CsRbTl₂BrCl₅ in Imm2
functional: PBEsol+D3(BJ)
electron effective mass: 0.21 m0

Al₂PAs in R3m
functional: SevenNet-l3i5 (machine-learned potential)
K0: 77 GPa

AuAg(112̄0) surface in P6̄m2, 8.7 Å thick film
functional: PBE
vacuum work function: 4.56 eV

RuIr₂NiSi₈ in Pmmm
functional: PBEsol
volume per atom: 14.5 Å³/atom

In4AlP5 in Cm, Ge substituting for P (site 1 of 5), 1 in 15
functional: PBE
theoretical largest energy gap near the Fermi level: 0.344 eV
theoretical gap between the highest occupied and lowest unoccupied levels: 0.000 eV
experiment: Al0.2In0.8P (P63mc): band gap 1.8 eV (nanostructure, 300 K, broad cathodoluminescence peak assigned to the shell)

InGaPSb in R3m, (11-20) surface, 8.6 Å film
functional: PET-OMAD-S (machine-learned potential)
specific surface energy: 0.34 J/m²

TiTaGe₂Si₂ in C2
functional: PBEsol
lowest Γ-point phonon frequency excluding acoustic modes (imaginary reported as negative): 113.0 cm-1

Ba₂ZnGe₂O₇ in P4̄2₁m, Ge-site Sb, 1 of 4 replaced
functional: PBEsol
substitution energy E_sub: 2.54 eV

t-ZrO₂, Zr-site Ti, 1 of 8 replaced
functional: LDA
remark: doubtful
substitution energy E_sub: 1.35 eV

SnO₂ in P6₂22
functional: PBE
volume per atom: 23.3 Å³/atom
experiment: SnO2 (P42/mnm): volume 11.97 Å³/atom (diffraction)

ZrTiTe₄ in P2/m
functional: PBE+D3(BJ)
average layer spacing d_avg: 6.444 angstrom

HfZrSi₂O₈ in Cm, Si-site Nb (site 1 of 2), 1 of 6 replaced
functional: PBEsol
remark: doubtful
largest local spin magnetic moment μ_spin: 0.327 Bohr magnetons

VMoN2 in P3m1
functional: PBE
average DOS within approximately ±0.4 eV of the Fermi level: 0.398 states/eV per atom

In₃GaSe₄ in P3m1, neutral Ga vacancy defect, supercell size: 32 atoms, reference: pure elements
functional: PBE+D3(BJ)
defect formation enthalpy ΔHf: 2.10 eV

LiAgTaNbTe₆ in Cm
functional: r2SCAN+SOC
remark: doubtful: it includes the strain energy of another functional's geometry
formation energy per atom: -0.42 eV/atom

CdSiS₃ in P3m1, freestanding sheet, 1-layer
functional: LDA
remark: doubtful: it includes the strain energy of another functional's geometry
energy of cleavage: 0.25 J/m²

Pb₂SnS₃ in P2₁/m
functional: optB86b-vdW
theoretical direct band gap: 0.265 eV

Cd3Hg3Se5Te in P3m1, neutral Se vacancy (site 5 of 5), 36-atom cell, from the pure elements
functional: PBEsol
defect formation enthalpy ΔHf: 1.58 eV

PdNi in R-3m
functional: PW91
average DOS within approximately ±0.2 eV of the Fermi level: 1.537 states/eV per atom
average Fermi velocity: 2.948 10⁵ m/s
spin polarization near the Fermi level: -78.86 %
largest local spin magnetic moment μ_spin: 0.822 Bohr magnetons

3C-GaP(110) surface, 11.6 Å thick film
functional: rSCAN
remark: doubtful: it includes the strain energy of another functional's geometry
specific surface energy: 0.91 J/m²
experiment: surface energy 0.94 J/m² ((110) face, fracture energy, fracture experiments)

delta-Ni2Al3 in P-3m1, (0001) surface, 14.8 Å film
functional: PBE
remark: doubtful: the k-mesh, or the interpolation on it, may be too coarse
average DOS within approximately ±0.2 eV of the Fermi level: 0.261 states/eV per atom

AgInTe₂ in I4̄2d
functional: PBE
lattice parameter a: 6.568 angstrom
unit-cell edge length c: 13.00 angstrom
crystal density: 5.662 g/cc
mean distance to the closest neighbouring atom: 2.823 angstrom
minimum distance between any two atoms: 2.812 angstrom
experiment: a = 6.42, c = 12.59 Å (chalcopyrite, 298 K), density 6.12 g/cm³ (chalcopyrite, X-ray)

PtNiSi2 in Pmn21, (010) surface, 5.4 Å film
functional: r2SCAN
vacuum work function: 5.15 eV

HfAl₂Ru₃ in P3̄m1
functional: PBEsol
crystal density: 10.36 g/cc
mean distance to the closest neighbouring atom: 2.598 angstrom
lattice parameter a: 4.339 angstrom
unit-cell edge length c: 5.267 angstrom
Hf–neighbour distance averaged over the 8 closest atoms: 2.670 angstrom
Al–neighbour distance averaged over the 8 closest atoms: 2.640 angstrom